## zinc selenide, -4.5% biaxial strain in the (001) plane, other dimensions held
GW (G0W0@PBEsol) results
calculated minimum direct band gap: 2.438 eV
lab value: unstrained ZnSe (F-43m): band gap 2.8 eV (0 K)

## In4P2AsSb (Pm)
r2SCAN results
cell length a: 7.498 angstrom
unit-cell parameter b: 4.323 angstrom
lattice parameter c: 7.513 angstrom
mass per unit volume: 5.191 g/cc
avg. NN distance r_NN: 2.605 angstrom
angle between the a and c axes of the conventional cell: 109.4 °

## orthorhombic ordered CrSe0.5Te0.5 (Pmn2_1, orthorhombic)
LDA results
calculated band-gap energy: 0.00 eV

## hexagonal molybdenum diboride (P6_3/mmc, hexagonal)
PBEsol results
mean density of states in a window of roughly ±0.2 eV centred on E_F: 0.210 states/eV per atom

## GaAlNAs (R3m)
rSCAN results
mean density of states in a window of roughly ±0.2 eV centred on E_F: 0.113 states/eV per atom

## α-sodium azide, at 4.5 GPa
rev-vdW-DF2 results
remark: doubtful
CBM effective mass: 1.11 mₑ

## monoclinic Nb3AsP2 (C2, monoclinic), +2.4% biaxial strain in the (100) plane
PBEsol results
strain energy: 19.95 meV/atom
average in-plane stress (tensile positive): 7.930 GPa

## hexagonal In2GaAlO6 (P-6m2, hexagonal), -2.25% biaxial strain in the (0001) plane
r2SCAN results
CBM effective mass: 0.28 mₑ

## NaVO2 (R-3m), +3% biaxial strain in the (001) plane, other dimensions held
PBEsol results
remark: not the ground state
largest single-site spin moment (m_max): 1.830 μB
strain energy: 16.41 meV/atom
average in-plane stress (tensile positive): 8.158 GPa
lab value: unstrained NaVO2 (C2/m): ordered moment 0.98 μB (powder, for V)

## orthorhombic PbTiO4 (Cmmm, orthorhombic), +1.2% biaxial strain in the (001) plane
LDA results
CBM effective mass: 0.28 mₑ

## Pd4Al3Ge (R3)
PBE results
ΔH_f: -0.77 eV/atom

## trigonal CdZn5STe5 (P3m1, trigonal)
PW91 results
calculated band-gap energy: 0.32 eV

## rhombohedral gallium phosphide (R-3m, rhombohedral), +3.6% biaxial strain in the (0001) plane, other dimensions held
r2SCAN results
strain energy: 29.41 meV/atom
average in-plane stress (tensile positive): 6.090 GPa

## monoclinic SnZnSi2O6 (C2/c, monoclinic), +2.25% biaxial strain in the (100) plane, other dimensions held
r2SCAN results
avg. NN distance r_NN: 1.717 angstrom
shortest Si–neighbor distance in the first coordination shell: 1.617 angstrom
maximum distance from Si to its first-shell neighbors: 1.653 angstrom

## KScTi2O6 (P4/mmm)
PBEsol results
orientationally averaged effective hole mass (harmonic average): 1.163 mₑ

## 2H-indium arsenide, -1% biaxial strain in the (0001) plane
PBEsol results
remark: without LO-TO splitting
highest Γ-point phonon frequency: 215 cm^-1
lab value: InAs (P63mc): highest zone-centre phonon 217.2 cm⁻¹ (nanostructure, 78 K, Raman scattering)